Computed values

## AlIn3Ga4P6Sb2 in Pm
HSE06 results
calculated VBM–CBM gap: 0.44 eV

## W4MoN5 in P-6m2, -1% biaxial strain in the (11-20) plane
PBEsol results
calculated VBM–CBM gap: 0.00 eV

## AsS in F-43m
r²SCAN+D3(BJ) results
calculated VBM–CBM gap: 0.00 eV
lab value: AsS (realgar, P21/c): band gap 2.5 eV

## TaNi2P2 in P-3m1
r²SCAN results
calculated VBM–CBM gap: 0.00 eV

## ZrNbW in Imma
LAK results
calculated VBM–CBM gap: 0.00 eV

## GeS2 in P41212
PBEsol0 results
calculated VBM–CBM gap: 3.62 eV
lab value: GeS2 (amorphous): optical gap 3.07 eV

## Heusler Co2FeIn in Fm-3m
PBEsol+DMFT results
calculated VBM–CBM gap: 0.00 eV

## Ga2Al3P5 in Cm, +1.5% uniaxial strain along [100], other dimensions held
HSE06 results
calculated VBM–CBM gap: 2.26 eV

## Sn2HfS4Se2 in C2/m
rVV10 results
calculated VBM–CBM gap: 0.00 eV

## wurtzite GaAs in P63mc, -1.5% biaxial strain in the (11-20) plane
HSE06 results
calculated VBM–CBM gap: 1.30 eV
lab value: unstrained GaAs (cubic, F-43m): band gap 1.4 eV (298 K)

## Ag4SnGeS6 in Cm, at 8 GPa
PBEsol results
calculated VBM–CBM gap: 0.00 eV

## CaMgTi4O10 in Amm2, +1% uniaxial strain along [001]
HSE06 results
calculated VBM–CBM gap: 4.65 eV

## Au2InBi2 in P63/mmc
LAK results
calculated VBM–CBM gap: 0.00 eV

## MnCo2Ge in Fm-3m, -1% biaxial strain in the (111) plane
HISS results
calculated VBM–CBM gap: 0.00 eV
lab value: unstrained MnCo2Ge (L21 Heusler, Fm-3m): band gap 0 eV (metallic, no gap)

## SrBaSb in I4/mmm, on the lattice of SrCaSb
vdW-DF-cx results
calculated VBM–CBM gap: 0.00 eV

## MgScAl6 in P4/mmm, -0.5% biaxial strain in the (001) plane
HSE06 results
calculated VBM–CBM gap: 0.00 eV

## Bi2O3 in P31c, -3.6% biaxial strain in the (0001) plane
HSE06 results
calculated VBM–CBM gap: 2.26 eV
lab value: Bi2O3 (phase not stated): band gap 2.8 eV (n-type)

## Cu2ZnGeSe3Te in Cm, on the lattice of Cu2ZnSnSe3Te
PBEsol results
calculated VBM–CBM gap: 0.00 eV

## Pu2Pt2Ga in P4/mbm
HSE06 results
remark: not the ground state
calculated VBM–CBM gap: 0.00 eV

## Lu2S3 in Pnma
r²SCAN+D3(BJ) results
calculated VBM–CBM gap: 0.94 eV
lab value: Lu2S3 (R-3c): band gap 3.44 eV (295 K, optical absorption edge)

## SnO in Pmn21
HSE06 results
calculated VBM–CBM gap: 2.12 eV
lab value: SnO (P4/nmm): band gap 0.7 eV

## HgO in P3221, -1.5% biaxial strain in the (10-10) plane
DSH results
calculated VBM–CBM gap: 3.11 eV
lab value: unstrained HgO (Pnma): band gap 2.2 eV (at an unstated temperature)

## C5H5NTe3 in P-1, at 3 GPa
rVV10 results
remark: doubtful: the gap is so narrow that the bands may be crossed or inverted
calculated VBM–CBM gap: 0.07 eV

## Co9AgCu2 in P-1, -1% biaxial strain in the (001) plane
r²SCAN results
calculated VBM–CBM gap: 0.00 eV

## Ru7Ir in P4/mmm
PBEsol+DMFT results
calculated VBM–CBM gap: 0.00 eV

## NaGaCl3Br in P1, on the lattice of AgGaCl3Br
PBEsol+D3(BJ) results
calculated VBM–CBM gap: 4.13 eV

## Ba2NiCuAs2 in P-6m2
PBEsol+SOC results
calculated VBM–CBM gap: 0.00 eV

## PtPd3P in C2/m, -1% biaxial strain in the (001) plane
PBEsol results
calculated VBM–CBM gap: 0.00 eV

## Ba4CaTe5 in R-3m
evGW@r²SCAN results
calculated VBM–CBM gap: 2.69 eV

## Ni4CoAl5 in P4/mmm
PBEsol+DMFT results
calculated VBM–CBM gap: 0.00 eV

## SrPbF6 in R-3, on the lattice of BaPbF6
HSE06 results
calculated VBM–CBM gap: 4.97 eV

## SrLu2HfO6 in R-3
TASK results
calculated VBM–CBM gap: 6.25 eV